Calculated properties

| Crystal | Space group | lab value | Method | Magnetic polarization J [T] | Spin polarization at EF [%] |
|---|---|---|---|---|---|
| Co2CrGa | Fm-3m | net moment 0.752 μB/atom (at 4.2 K, from magnetisation curves, on a quenched specimen) | r2SCAN meta-GGA | 0.79 | 66 |